Q: What does PBEsol give for AlO6SbZn2 (R3)?
A: The volume is 10 Å³/atom.

Q: What does r2SCAN give for HI2K (I4/mcm)?
A: The volume is 35 Å³/atom.

Q: What does SevenNet-0 (machine-learned potential) give for Co3GeSi3 (Cm)?
A: The volume is 13 Å³/atom.

Task: estimate the r2SCAN+D3(BJ)-ATM result for Al8IrTi2 (P4/mmm).
Answer: volume 16 Å³/atom

Task: estimate the PET-MAD-S 1.6 (machine-learned potential) result for Sr2SbBr (R-3m).
Answer: volume 37 Å³/atom

Task: estimate the TM result for CdMgTe2 (P4/mmm).
Answer: volume 26 Å³/atom

Q: What does r2SCAN give for GaIn5P4Sb2 (Cm)?
A: The volume is 28 Å³/atom.

Q: What does LDA give for Zn4Ge4Te3Se (P3m1)?
A: The volume is 21 Å³/atom.

Task: estimate the BEEF-vdW result for Zr6GaSb2 (P-62m).
Answer: volume 22 Å³/atom

Q: What does PBEsol give for Ga4Ir5Ru (P4/mmm)?
A: The volume is 14 Å³/atom.

Q: What does PBEsol give for Hf3O11Sr4Ti (Pm)?
A: The volume is 14 Å³/atom.

Task: estimate the MEAM (force field) result for Mn3Fe2Co2 (R-3m).
Answer: volume 12 Å³/atom

Task: estimate the PET-OMat-S (machine-learned potential) result for Fe2RuZr3 (P4/mmm).
Answer: volume 16 Å³/atom

When Zr2Ni7 (C2/m) is measured, the volume is 12.76 Å³/atom (diffraction).
Q: What does MACE-MPA-0 (machine-learned potential) give for Zr2Ni7 (C2/m)?
A: The volume is 13 Å³/atom.

As measured, NiGe (Pnma) has a volume of 13.40 Å³/atom (diffraction).
Task: estimate the r2SCAN result for NiGe (nickel monogermanide) (P6/mmm).
Answer: volume 14 Å³/atom

Q: What does r2SCAN give for CNb2Ti (P63/mmc)?
A: The volume is 15 Å³/atom.

Task: estimate the PBEsol result for InLa2ScSe6 (Pm).
Answer: volume 27 Å³/atom

As measured, NaNiO2 (C2/m) has a volume of 9.98 Å³/atom (diffraction).
Task: estimate the PBEsol result for NaNiO2 (sodium nickel dioxide) (P21/c).
Answer: volume 10 Å³/atom

Task: estimate the PBEsol result for HfMg2O4 (C2/m).
Answer: volume 13 Å³/atom

Q: What does r2SCAN give for Au5Pd4 (I4/mmm)?
A: The volume is 16 Å³/atom.

Task: estimate the PBEsol result for AlGa3Mg2S4Se4 (P1).
Answer: volume 23 Å³/atom

Task: estimate the EAM (force field) result for Fe3Ni (Fm-3m).
Answer: volume 12 Å³/atom

Task: estimate the PET-OMAD-S+D3(BJ) (machine-learned potential) result for Ag2HgS3SnTe (Cm).
Answer: volume 25 Å³/atom

Q: What does PET-OMAD-S+D3(BJ) (machine-learned potential) give for Ga2TeS (Cm)?
A: The volume is 24 Å³/atom.

Q: What does PBEsol give for MgHg3STe3 (Amm2)?
A: The volume is 32 Å³/atom.

Experimentally, Ni4W (I4/m) has a volume of 11.67 Å³/atom (diffraction).
Task: estimate the PBEsol result for D1a Ni4W.
Answer: volume 11 Å³/atom

Q: What does SevenNet-l3i5 (machine-learned potential) give for Y4Ga2O (P21/m)?
A: The volume is 25 Å³/atom.

Experiment gives CaRuO3 (Pnma) a volume of 11.29 Å³/atom (diffraction).
Task: estimate the PBEsol result for perovskite calcium ruthenium trioxide (remark: doubtful).
Answer: volume 11 Å³/atom

Q: What does GFN1-xTB (tight binding) give for B5N4P (I-4m2)?
A: The volume is 7 Å³/atom.

Measurements on PbO2 (P42/mnm) find a volume of 13.87 Å³/atom (diffraction).
Q: What does PBEsol give for PbO2 (plumbic oxide) (Pnma)?
A: The volume is 13 Å³/atom.

Task: estimate the LDA result for IrP2 (iridium diphosphide) (P21/c).
Answer: volume 15 Å³/atom

Task: estimate the PET-OMat-S (machine-learned potential) result for Mo4NiRh3Ti8 (Pm-3m).
Answer: volume 15 Å³/atom